DFT results

1. Al2C4Mo3Nb3 [P-3m1]: MACE-MPA-0 (machine-learned potential) isotropic shear modulus μ (Hill approximation) 103.0 GPa, Young's modulus (Voigt–Reuss–Hill average) 260.9 GPa, C11 328.9 GPa, C12 124.7 GPa, C13 124.8 GPa, C33 274.5 GPa
2. HfN3TiZr [Imm2]: PET-OMAD-S (machine-learned potential) isotropic shear modulus μ (Hill approximation) 141.2 GPa, Young's modulus (Voigt–Reuss–Hill average) 354.7 GPa, Poisson's ratio (Hill) 0.256, longitudinal wave speed c_L in a polycrystal 6.858 km/s, S-wave velocity of the polycrystalline material 3.929 km/s, Debye temperature Θ_D from the average sound velocity 586.5 K
3. Al3GeSi4Ti4 [C2]: PET-OMat-S (machine-learned potential) isotropic shear modulus μ (Hill approximation) 64.08 GPa, Young's modulus (Voigt–Reuss–Hill average) 162.7 GPa, maximum phonon frequency at Γ (simulation cell) 385.1 cm^-1, ΔE_mix vs. Fdd2 TiSiGe and Fdd2 TiAlSi -11.89 meV/atom, Poisson's ratio (Hill) 0.269, longitudinal wave speed c_L in a polycrystal 6.988 km/s
4. Ca4HfSn3O12 [P-1]: SevenNet-l3i5+D3(BJ) (machine-learned potential) isotropic shear modulus μ (Hill approximation) 80.95 GPa, Young's modulus (Voigt–Reuss–Hill average) 207.4 GPa, maximum phonon frequency at Γ (simulation cell) 746.1 cm^-1, ΔE_mix vs. Pnma CaSnO3 and Pnma CaHfO3 -5.361 meV/atom, Poisson's ratio (Hill) 0.281, longitudinal wave speed c_L in a polycrystal 6.748 km/s
5. MgZnGe2O6 [R3]: SevenNet-l3i5 (machine-learned potential) isotropic shear modulus μ (Hill approximation) 70.52 GPa, Young's modulus (Voigt–Reuss–Hill average) 184.6 GPa, C11 316.3 GPa, C12 133.5 GPa, C13 78.55 GPa, C33 254.6 GPa
6. NbO9Sr3Ta2 [P-3m1]: MACE-MPA-0 (machine-learned potential) isotropic shear modulus μ (Hill approximation) 74.07 GPa, Young's modulus (Voigt–Reuss–Hill average) 195.0 GPa, maximum phonon frequency at Γ (simulation cell) 675.4 cm^-1, ΔE_mix vs. Pm-3m SrTaO3 and Pm-3m SrNbO3 -8.678 meV/atom, Poisson's ratio (Hill) 0.316, longitudinal wave speed c_L in a polycrystal 6.239 km/s
7. Al5As2Ga2InN6 [Imm2]: PET-OMat-S (machine-learned potential) isotropic shear modulus μ (Hill approximation) 59.61 GPa, Young's modulus (Voigt–Reuss–Hill average) 153.1 GPa, maximum phonon frequency at Γ (simulation cell) 622.1 cm^-1, ΔE_mix vs. Amm2 In3GaN3As and Amm2 Al3GaN3As -27.70 meV/atom, Poisson's ratio (Hill) 0.284, Vickers hardness H_V from an empirical formula 9.001 GPa
8. AlAsInSb [Pmm2]: DFT-PBE isotropic shear modulus μ (Hill approximation) 25.75 GPa, Young's modulus (Voigt–Reuss–Hill average) 65.21 GPa
9. zincblende cadmium selenide: MACE-MPA-0 (machine-learned potential) isotropic shear modulus μ (Hill approximation) 12.49 GPa, Young's modulus (Voigt–Reuss–Hill average) 33.83 GPa, C11 47.67 GPa, C12 34.30 GPa, C44 18.95 GPa, Poisson's ratio (Hill) 0.354; vs lab value: CdSe (F-43m): Young's modulus 53 GPa (film, on GaSb (211)B substrate, nanoindentation); CdSe (P63mc): shear modulus 15.3 GPa, Poisson's ratio 0.37
10. Cu5Ni2 [C2/m]: EAM (force field) isotropic shear modulus μ (Hill approximation) 58.18 GPa, Young's modulus (Voigt–Reuss–Hill average) 154.7 GPa, Poisson's ratio (Hill) 0.330, longitudinal wave speed c_L in a polycrystal 5.089 km/s, S-wave velocity of the polycrystalline material 2.566 km/s, Debye temperature Θ_D from the average sound velocity 377.5 K
11. FeMnNi [I4mm]: PET-OMat-S (machine-learned potential) (remark: not the ground state) isotropic shear modulus μ (Hill approximation) 66.26 GPa, Young's modulus (Voigt–Reuss–Hill average) 161.6 GPa, C11 229.8 GPa, C12 -18.48 GPa, C13 70.63 GPa, C33 160.3 GPa; vs lab value: FeMnNi (alloy, Fm-3m): shear modulus 76.1 GPa (293 K)
12. AuInS3 [Cc]: PET-MAD-S 1.6 (machine-learned potential) isotropic shear modulus μ (Hill approximation) 16.07 GPa, Young's modulus (Voigt–Reuss–Hill average) 39.50 GPa, Poisson's ratio (Hill) 0.229, longitudinal wave speed c_L in a polycrystal 2.856 km/s, S-wave velocity of the polycrystalline material 1.693 km/s, Debye temperature Θ_D from the average sound velocity 193.1 K
13. Al2Co3Fe [P-3m1]: MACE-MPA-0 (machine-learned potential) isotropic shear modulus μ (Hill approximation) 100.3 GPa, Young's modulus (Voigt–Reuss–Hill average) 256.2 GPa, maximum phonon frequency at Γ (simulation cell) 328.9 cm^-1, ΔE_mix vs. Pm-3m FeCo and Pm-3m AlCo 21.25 meV/atom
14. Li2SSb2Se3 [P1]: PET-OMat-S (machine-learned potential) isotropic shear modulus μ (Hill approximation) 13.72 GPa, Young's modulus (Voigt–Reuss–Hill average) 33.47 GPa, maximum phonon frequency at Γ (simulation cell) 279.5 cm^-1, Poisson's ratio (Hill) 0.220, longitudinal wave speed c_L in a polycrystal 2.900 km/s, S-wave velocity of the polycrystalline material 1.738 km/s
15. Bi3LuO9Y2 [P31m]: SevenNet-0 (machine-learned potential) isotropic shear modulus μ (Hill approximation) 31.46 GPa, Young's modulus (Voigt–Reuss–Hill average) 86.76 GPa, maximum phonon frequency at Γ (simulation cell) 497.0 cm^-1, ΔE_mix vs. P3m1 BiYO3 and P3m1 BiLuO3 0.237 meV/atom, Poisson's ratio (Hill) 0.379, longitudinal wave speed c_L in a polycrystal 4.357 km/s
16. Zr3NbB8 [P6/mmm]: PET-MAD-S 1.6 (machine-learned potential) isotropic shear modulus μ (Hill approximation) 190.4 GPa, Young's modulus (Voigt–Reuss–Hill average) 429.3 GPa, C11 437.3 GPa, C12 14.53 GPa, C13 119.0 GPa, C33 349.0 GPa